DFT results

Task: estimate the PBE+D3(BJ) result for a sheet of Sb4Se3Te3 [P-1] (2 layers).
Answer: WF 4.7 eV

Q: What does DFT-PBE give for a film with its surfaces parallel to the (111) planes of Ta (thickness ~13 Å, Au replacing the outermost Ta atoms)?
A: The WF is 4.6 eV.

Measurements on ZrSe2 (P-3m1) find a work function of 5.22 eV (single crystal, (001) face, photoemission).
Task: estimate the DFT (LDA) result for a sheet of ZrSe2 [P63/mmc] (5 layers).
Answer: WF 6.0 eV

Q: What does DFT-PBEsol give for the (110) surface plane of GeMoSi [I4mm, no. 107] (6.9 Å thick film)?
A: The WF is 4.3 eV.

Task: estimate the HSEsol result for a film with its surfaces parallel to the (100) planes of OZn (thickness ~11 Å, Cu replacing the outermost Zn atoms) (remark: doubtful: this k-mesh is coarse for a metal).
Answer: WF 6.3 eV

Q: What does DFT (r2SCAN) give for the (100) surface of TiNbCu2 [P2/m] (9.6 Å film)?
A: The WF is 3.8 eV.

Task: estimate the DFT (LDA) result for the (100) surface plane of GaSn [I-4m2, no. 119] (11.1 Å thick film).
Answer: WF 4.2 eV

Task: estimate the DFT (r2SCAN) result for the (100) surface plane of CuNi2Sn [Ama2, no. 40] (4.2 Å thick film).
Answer: WF 4.6 eV

Q: What does DFT (LDA) give for a (100) film of RuCo2 (about 9 Å thick ({10-12} on the underlying hexagonal axes), with Rh for the outermost Co)?
A: The WF is 4.9 eV.

Task: estimate the DFT-PBE result for the (001) surface plane of N3NbTi2 [Immm, no. 71] (18.3 Å thick film).
Answer: WF 3.4 eV

Q: What does PBEsol+D3(BJ) give for the (11-20) surface plane of AuCu [P-6m2, no. 187] (8.6 Å thick film)?
A: The WF is 4.6 eV.

Task: estimate the RPBE result for the (110) surface plane of B2 FeRh (12.6 Å thick film).
Answer: WF 4.4 eV